First-principles data

At the PBEsol level, BaTiO3 (P2_1/m) shows a formation energy from the elements of -3.15 eV atom⁻¹. When BaTiO3 (P4mm) is measured, the formation enthalpy is -1660 kJ/mol (298 K, Barin's thermochemical tables).
At the MS-PBEl level, Gd5AsSb4 (I4/mmm) shows a magnetic moment per atom of 3.50 Bohr magnetons per atom.
According to HISS+SOC, Li2GeSe2Te (Imm2) (+3% (001) biaxial strain, out-of-plane dimension fixed) has a calculated direct band gap of 1.990 eV.
According to PBEsol, Zn4SSe2Te (Amm2) has an aggregate shear-wave velocity V_S of 2.318 km/s and a Debye temperature (elastic) of 271.6 K.